Simulation summary

Mg5 Pd2 Sr1 (space group Immm, orthorhombic) was studied in r2SCAN-L, where its electronic DOS in a window of about ±0.2 eV centered on the Fermi energy equals 0.516 states/eV per atom.
The (0 0 1) surface plane of scheelite LuPO$_{4}$ (film 13.7 angstroms in thickness) was studied in r2SCAN, where its E$_{surf}$ equals 0.89 J m-2.
W3SiGe5 (space group C2) was studied in optB88-vdW, where its V/N equals 15.4 A^3/atom.
Within WC, a neutral S vacancy (next to 4 Cd) in Cd7HgS2Se6 (space group P3m1) (32-atom cell, from the pure elements) (remark: doubtful: it includes the strain energy of another functional's geometry) is found to have a formation energy of 3.20 eV.
Substitutional Ti on the Ta site in Al6 Ta1 V1 (space group P4/mmm, tetragonal) (substituted fraction x = 1/4) was studied in M06-SX, where its electronic DOS in a window of about ±0.4 eV centered on the Fermi energy equals 0.127 states/eV per atom.
In the lab, O4 Sn1 Sr2 (Cmce) shows an optical gap of 4.6 eV (roughly, at an unstated temperature, by optical absorption). O4 Sn1 Sr2 (space group P4$_{2}$/ncm, tetragonal) was studied in TPSSh, where its calculated width of the largest electronic gap close to E$_{F}$ equals 4.046 eV and its calculated highest occupied to lowest unoccupied eigenvalue gap equals 4.046 eV.
Within PBEsol+DMFT, Fe1 Ge8 Y4 (space group Pmm2, orthorhombic) is found to have a maximum dynamically screened moment of a d shell in the paramagnetic state of 0.995 Bohr magnetons and a largest unscreened (instantaneous) d-shell local moment of 1.933 Bohr magnetons.
ordered SnS$_{1.5}$Se$_{0.25}$Te$_{0.25}$ (space group P3m1, trigonal) was studied in r2SCAN+D3(BJ)-ATM (remark: doubtful), where its electronic DOS in a window of about ±0.4 eV centered on the Fermi energy equals 0.125 states/eV per atom.
The (0 0 1) surface plane of Cs1 I3 Yb1 (space group Pnma, orthorhombic) (film 12.5 angstroms in thickness) was studied in HSE06 (remark: 4f levels left out), where its ionization energy equals 6.91 eV.
In6 Y1 Zn1 (space group P4/mmm, tetragonal) was studied in r2SCAN, where its electronic DOS in a window of about ±0.4 eV centered on the Fermi energy equals 0.457 states/eV per atom.
The (1 1 0) surface plane of Nb2 Ta1 W8 (space group C2/m, monoclinic) (film 9.3 angstroms in thickness) was studied in PBEsol, where its electronic DOS in a window of about ±0.2 eV centered on the Fermi energy equals 0.884 states/eV per atom.
The (100) surface of Co2Ni3Al2 (space group C2/m) (7.5 Å film) was studied in HSE06, where its calculated E$_{g}$ equals 0.00 eV.
A neutral vacancy on the Nb sublattice (next to 4 Nb and 4 Ta) in Nb8 Ta3 (space group C2/m, monoclinic) (Ta-rich environment, 33 atoms per supercell) was studied in r2SCAN+SOC (remark: doubtful: it includes the strain energy of another functional's geometry), where its formation energy equals 3.02 eV.
Mo1 N3 Ta2 (space group Pmc2$_{1}$, orthorhombic) was studied in OFR2, where its electronic DOS in a window of about ±0.4 eV centered on the Fermi energy equals 0.425 states/eV per atom.
Within MS0, the (1 0 0) surface plane of Al1 O6 Ta1 Zr1 (space group P4$_{2}$nm, tetragonal) (film 9.3 angstroms in thickness) (remark: doubtful: it includes the strain energy of another functional's geometry) is found to have an E$_{surf}$ of 1.19 J m-2.
Experimentally, Fe1 Ni3 (Cu3Au type (L1_2), Pm-3m) has an ordered moment of 2.97 μB (for Fe, 298 K, neutron diffraction and magnetization). Fe1 Ni3 (space group P6$_{3}$/mmc, hexagonal) was studied in r2SCAN+rVV10, where its electronic DOS in a window of about ±0.2 eV centered on the Fermi energy equals 0.642 states/eV per atom, its spin polarisation near the Fermi level equals -59.94 % and its maximum local spin moment equals 3.176 Bohr magnetons.